Calculated properties

Within hybrid DFT (HSE06), Zr4Ge2CN (P-3m1) is found to have a C33 of 295.1 GPa, a C44 of 122.5 GPa, an isotropic Poisson ratio (VRH) of 0.249, a polycrystalline longitudinal sound velocity of 6.555 km s⁻¹, a transverse acoustic velocity vT in polycrystalline form of 3.789 km s⁻¹ and a θD from elastic constants of 497.2 K.
Within PET-MAD-S 1.6 (machine-learned potential), Ti3Zn6SiGe2 (C2/m) is found to have a transverse acoustic velocity vT in polycrystalline form of 2.871 km s⁻¹ and a θD from elastic constants of 390.4 K.
Within hybrid DFT (HSE06), the hafnium zirconium platinum selenide HfZrPtSe6 (Cm, monoclinic) is found to have a computed energy gap of 1.25 eV.
Within r²SCAN+D3(BJ), chalcopyrite LiInTe2 (I-42d) (+0.8% biaxial strain in the (110) plane) is found to have an average volume per atom of 32.9 Å3/atom.
Sc2AuAg3 intermetallic (P4mm, tetragonal) was studied in DFT (PBEsol), where its density of states within about 0.2 eV of the Fermi energy equals 0.389 states/eV per atom, its arithmetic mean of the Voigt and Reuss shear moduli equals 43.88 GPa, its Hill Young's modulus EH equals 116.5 GPa, its C11 equals 135.0 GPa, its C12 equals 110.5 GPa and its C13 equals 80.79 GPa.
Within optB88-vdW, La3FeSb (P4mm) is found to have an average volume per atom of 28.8 Å3/atom.
Within DFT (PBEsol), the manganese ruthenium phosphide MnRuP4 (P2/m, monoclinic) is found to have a formation energy of -0.62 eV atom⁻¹.
HfTiWPd (P4mm) was studied in DFT (PBEsol), where its electrical resistivity at 300 K equals 18.1 μΩ cm.
Ta5Nb3 (P4/mmm) was studied in DFT-LDA, where its density of states within about 0.2 eV of the Fermi energy equals 1.402 states/eV per atom.
the rubidium gold carbide RbAuC2 (P4/mmm, tetragonal) was studied in DFT (r2SCAN), where its highest Gamma-point phonon wavenumber of the calculated cell equals 2026 1/cm.
Within DFT (r2SCAN), Rb2HfCl4Br2 (I4/mmm, tetragonal) is found to have a formation energy of -2.20 eV atom⁻¹.
Within DFT (PBEsol), half-Heusler YNiBi (external pressure of 4 GPa) (remark: doubtful: the gap is so narrow that the bands may be inverted) is found to have an electron effective mass of 0.69 m0.
Within HSE12s, the copper tin telluride Cu2SnTe3 (Imm2, orthorhombic) (remark: doubtful) is found to have a computed energy gap of 0.34 eV.
the scandium gallium phosphide Sc2GaP (Cmcm, orthorhombic) was studied in optPBE-vdW, where its formation energy equals -1.08 eV atom⁻¹.
KLiB2O4 (I-4) was studied in AFQMC, where its crystal binding energy relative to isolated atoms equals 5.479 eV atom⁻¹.
Within PBEsol on HSE06 bands + SOC, the magnesium cadmium zinc oxide MgCdZn2O4 (I-4m2, tetragonal) ((001) in-plane biaxial strain of +1%) is found to have a one-third of the trace of the electron mobility tensor at 300 K of 166.9 cm²/Vs, an average in-plane electron mobility at 300 K (strain plane) of 169.7 cm²/Vs and a μn (300 K, normal to strain plane) of 161.3 cm²/Vs.
Within DFT (PBEsol), the zirconium tantalum vanadium silicide ZrTaVSi6 (P2, monoclinic) is found to have an average volume per atom of 14.3 Å3/atom.
HgHfPd (P4/nmm) was studied in hybrid DFT (HSE06), where its min. optical phonon freq. at Γ (imag. as negative) equals 54.71 1/cm.
Within HSE03, Y2AgP2O (C2/m, monoclinic) is found to have a computed energy gap of 0.23 eV.
B3N2P (I-4m2, tetragonal) was studied in GAM, where its formation energy equals -0.17 eV atom⁻¹.
Within optB88-vdW, the zirconium hafnium nitride Zr2HfN (Immm, orthorhombic) (at the lattice parameters of Zr2TiN) is found to have a density of states within about 0.2 eV of the Fermi energy of 0.731 states/eV per atom and a mean Fermi velocity ⟨vF⟩ of 3.300 10⁵ m/s.
the niobium aluminum carbide Nb3AlC (Pm-3m, cubic) was studied in PBEsol+DMFT, where its maximum long-time d-shell magnetic moment in the paramagnetic phase equals 0.202 μB, its max. d-shell μ_inst equals 1.732 μB and its quasiparticle mass renormalization equals 1.140.
H2CdO2 (Cm, monoclinic) ((001) in-plane biaxial strain of +1%) was studied in DFT (PBEsol), where its average volume per atom equals 9.9 Å3/atom. In the lab, unstrained H2CdO2 (Cm) shows a volume of 9.85 Å³/atom (diffraction).
Within DFT-LDA, CuAlSTe (I212121) is found to have an electron effective mass of 0.19 m0.